Sc4C3 (I-43d): calculated and measured properties

Bulk modulus. Calculations give 118 GPa with DFT (r2SCAN), 121.7 GPa with AFQMC on the volume (with the RPA's size correction), 121.3 GPa with hybrid DFT (HSE06), 110.2 GPa with PET-OMat-S (machine-learned potential), 122 GPa with r2SCAN+rVV10 and 123.8 GPa with DFT (PBEsol). Experiment gives 157 GPa.

Lattice constant a. Calculations give 7.205 Å with hybrid DFT (HSE06) and 7.203 Å with DFT (r2SCAN). Measurements give 7.207 Å (anti-Th3P4 type).